[TASK] defect chalcopyrite CdGa₂S₄, P = 6 GPa: directionally averaged hole effective mass (harmonic mean) = 0.451 m_0; vs measured: CdGa2S4 (I-4) at ambient pressure: hole mass 0.59 m_e (single crystal, 10 K, analysis of measured exciton spectra)